formula	symmetry	system	theory	remark	result	measured
In2AsBi	P4mm	-	rev-vdW-DF2	-	atomic volume 27.5 Å³ per atom	-
HgZn2SeTe2	Imm2, No. 44	(100) face, 4.3-Å-thick slab	PBE	doubtful: it includes the strain energy of another functional's geometry	E_surf 0.21 J m⁻²	-
thallium lead iodide (TlPbI3)	Cmcm, No. 63	neutral I vacancy (V_I) (site 2 of 2), supercell of 30 atoms	PBEsol	doubtful	cell spin magnetic moment 0.500 μB; highest spin moment of any atom 0.068 μB	-
HfZr3O8	I-42m, No. 121	neutral O vacancy (V_O) (next to 1 Hf and 1 Zr), supercell size: 24 atoms, reference: pure elements	SevenNet-0+D3(BJ) (machine-learned potential)	-	formation energy E_f 6.26 eV	-
zinc-blende indium phosphide	F-43m, No. 216	substitutional Sn on the In site (Sn_In), site fraction 1/16	SCAN	doubtful: it includes the strain energy of another functional's geometry	ΔE_sub 1.58 eV	-
NiGe	-	(100) film, about 8 Å thick, with Al for the outermost Ge	PBE	-	mean nearest-neighbour (NN) spacing 2.363 Å; distance between the outermost atomic planes 6.994 Å; minimum distance d_min from a substitution site to any atom in the rest of the slab 2.379 Å	-
InAl2P2As	P3m1, No. 156	(11-20) face, 4.0-Å-thick slab	PBE	doubtful: it includes the strain energy of another functional's geometry	E_surf 0.53 J m⁻²	-
dicalcium nitride (Ca2N)	R-3m, No. 166	-	PET-OMat-S (machine-learned potential)	-	atomic volume 23.7 Å³ per atom	volume 24.02 Å³/atom (298 K, diffraction)
TaTi3Si4	Pmmm	Sn substituting for Si (site 2 of 2), 12.5% Sn	r2SCAN	-	cell length a 3.627 Å; lattice parameter b 4.483 Å; unit-cell edge length c 7.611 Å; average of the 12 shortest interatomic distances from the doping site 2.867 Å; change in cell volume per atom 4.615 %	-
Ga4Te2SeS	Pm, No. 6	-	HSE06@PBE	-	computed Eg^dir 1.178 eV	-
Pb2SSe	R-3m, No. 166	(11-20) face, 8.5-Å-thick slab	WC	-	ionisation energy 4.67 eV	-
YCI	C2/m, No. 12	2D sheet, 1L	r2SCAN+D3(BJ)	-	E_f -1.19 eV per atom	-
cesium iodide (CsI)	-	(110) slab, approx. thickness 10 Å, Tl instead of the outermost Cs	PBE	-	mean nearest-neighbour (NN) spacing 3.758 Å; distance between the outermost atomic planes 6.161 Å; minimum distance d_min from a substitution site to any atom in the rest of the slab 3.651 Å	-
ZrVWC2	R3m	-	SevenNet-l3i5 (machine-learned potential)	-	compression modulus 220 GPa	-
W6Re	P-1, No. 2	substitutional Cr on the Re site (Cr_Re), site fraction 1/4	PBEsol	-	ΔE_sub 0.00 eV	-
LiNaS	F-43m	-	PBE	-	computed bandgap energy 3.09 eV	-
beta-cobalt aluminide	-	-	MEAM (force field)	-	atomic volume 11.7 Å³ per atom	-
YNi3Rh2	P6/mmm	-	SevenNet-l3i5 (machine-learned potential)	-	atomic volume 15.4 Å³ per atom	-
Pb2SnO3	P2_1/m, No. 11	2D sheet, N = 2 layers	LDA	-	CBM depth below vacuum 2.93 eV	-
In2CS	R3m, No. 160	-	LDA	doubtful: it includes the strain energy of another functional's geometry	E_f 0.26 eV per atom	-
LiGdOS	P4/nmm, No. 129	-0.5% biaxial strain in the (001) plane, indexed on the ordered cell	PBE	-	computed largest gap near EF 2.559 eV; computed HOMO-LUMO gap 2.559 eV	-
In2BrI	Amm2, No. 38	2D sheet, N = 3 layers	LDA	doubtful	CBM depth below vacuum 3.47 eV	-
Hf5ZrN6	C2/m, No. 12	(100) face, 6.8-Å-thick slab	r2SCAN	-	mean nearest-neighbour (NN) spacing 2.198 Å; distance between the top and bottom atomic planes of the slab 4.803 Å; shortest interatomic distance 2.125 Å	-
In3GaAlSb5	R3m, No. 160	(11-20) face, 4.5-Å-thick slab	r2SCAN	-	ionisation energy 5.10 eV	-
HfNbS4	P-3m1, No. 164	substitutional vanadium on the Nb site, site fraction 1/4	PBE+D3(BJ)	doubtful	electronic density of states near the Fermi level (within about 0.4 eV) 0.324 states/eV per atom; cell spin magnetic moment 2.278 μB; highest spin moment of any atom 1.472 μB	-
B1 lutetium nitride	-	(001) face, 11.9-Å-thick slab	PBE	-	work function Φ 3.14 eV	-
Ti2RuCu	P4/mmm, No. 123	-	PBEsol	-	atomic volume 14.1 Å³ per atom	-
BaHfN2	R3m, No. 160	(11-20) face, 7.3-Å-thick slab	PBE	-	CBM depth below vacuum 2.38 eV	-
HfSn	R-3m, No. 166	(11-20) face, 6.4-Å-thick slab	PBE	-	electronic density of states near the Fermi level (within about 0.2 eV) 1.202 states/eV per atom	-
TiWCS	P-6m2, No. 187	neutral W vacancy (V_W), supercell of 32 atoms	PBEsol	-	electronic density of states near the Fermi level (within about 0.4 eV) 0.418 states/eV per atom	-
platinum diantimonide (PtSb2)	P-3m1, No. 164	(11-20) face, 9.8-Å-thick slab	PBE	-	work function Φ 4.50 eV	-
GaBP2	R3m, No. 160	-	r2SCAN	-	atomic volume 15.8 Å³ per atom	-